Simulation summary

We ran the RPA on formation and cohesion (on r2SCAN's orbitals) on C2 Si1 Ti3 (P6₃/mmc, no. 194) (remark: from hcp Ti) and found that its formation energy E_f at the RPA level is -0.86 eV/atom.
We ran the RPA on formation and cohesion (on r2SCAN's orbitals) on MgAl2SiN4 (I-42m) and found that its formation energy E_f at the RPA level is -1.42 eV/atom and its atomisation energy per atom within the random phase approximation (RPA) is 5.34 eV/atom.
We ran the RPA on formation and cohesion (on r2SCAN's orbitals) on ordered Hf₀.₅Zr₀.₅Se₀.₅S₂.₅ (Pm, no. 6) (remark: from hcp Zr) and found that its formation energy E_f at the RPA level is -1.35 eV/atom.
We ran the RPA on formation and cohesion (on r2SCAN's orbitals) on Mn1 Ru5 Ti6 (Immm, no. 71) (remark: from hcp Ti and α-Mn) and found that its formation energy E_f at the RPA level is -0.689 eV/atom.
When Ca3 Pd4 Si4 (Immm, no. 71) is calculated with the RPA on formation and cohesion (on r2SCAN's orbitals), the formation energy E_f at the RPA level is -0.66 eV/atom and the atomisation energy per atom within the random phase approximation (RPA) is 4.01 eV/atom.
When As1 Sc5 Se4 (Immm, no. 71) is calculated with the RPA on formation and cohesion (on r2SCAN's orbitals) (remark: from grey As), the formation energy E_f at the RPA level is -1.72 eV/atom.
When double perovskite Sr₂ZnMoO₆ (I4/m, no. 87) is calculated with the RPA on formation and cohesion (on r2SCAN's orbitals), the formation energy E_f at the RPA level is -2.55 eV/atom and the atomisation energy per atom within the random phase approximation (RPA) is 5.08 eV/atom.
When Co8 Pt3 (C2/m, no. 12) is calculated with the RPA on formation and cohesion (on r2SCAN's orbitals) (remark: from ferromagnetic hcp Co), the formation energy E_f at the RPA level is -0.113 eV/atom.
We ran the RPA on formation and cohesion (on r2SCAN's orbitals) on SrGa2O4 (C2) and found that its formation energy E_f at the RPA level is -2.49 eV/atom and its atomisation energy per atom within the random phase approximation (RPA) is 4.89 eV/atom.
When TiNiSi-type MnCoSi is calculated with the RPA on formation and cohesion (on r2SCAN's orbitals) (remark: from α-Mn and ferromagnetic hcp Co), the formation energy E_f at the RPA level is -0.403 eV/atom.
In the lab, LiCoO2 (R-3m) shows a formation enthalpy of -679.6 kJ/mol (powder, 300 K). We ran the RPA on formation and cohesion (on r2SCAN's orbitals) on layered LiCoO₂ (R-3m, no. 166) (remark: from ferromagnetic hcp Co) and found that its formation energy E_f at the RPA level is -1.691 eV/atom.
We ran the RPA on formation and cohesion (on r2SCAN's orbitals) on Rb1 Te2 Y1 (P6₃/mmc, no. 194) and found that its formation energy E_f at the RPA level is -1.655 eV/atom.
We ran the RPA on formation and cohesion (on r2SCAN's orbitals) on ordered PbHf₀.₅Zr₀.₅O₃ (R3, no. 146) (remark: from hcp Zr) and found that its formation energy E_f at the RPA level is -2.72 eV/atom.
We ran the RPA on formation and cohesion (on r2SCAN's orbitals) on 3R-CuAlO₂ and found that its formation energy E_f at the RPA level is -2.37 eV/atom and its atomisation energy per atom within the random phase approximation (RPA) is 5.22 eV/atom.
When In5 La1 (Immm, no. 71) is calculated with the RPA on formation and cohesion (on r2SCAN's orbitals) (remark: from fcc In), the formation energy E_f at the RPA level is -0.332 eV/atom.
As measured, BaSe (Fm-3m) has a formation enthalpy of -378.7 kJ/mol (single crystal, 298.15 K, re-evaluated early data, solution calorimetry) and a cohesive energy of 800 kJ/mol (heats of formation). We ran the RPA on formation and cohesion (on r2SCAN's orbitals) on rock-salt BaSe (Fm-3m) and found that its formation energy E_f at the RPA level is -2.38 eV/atom and its atomisation energy per atom within the random phase approximation (RPA) is 4.46 eV/atom.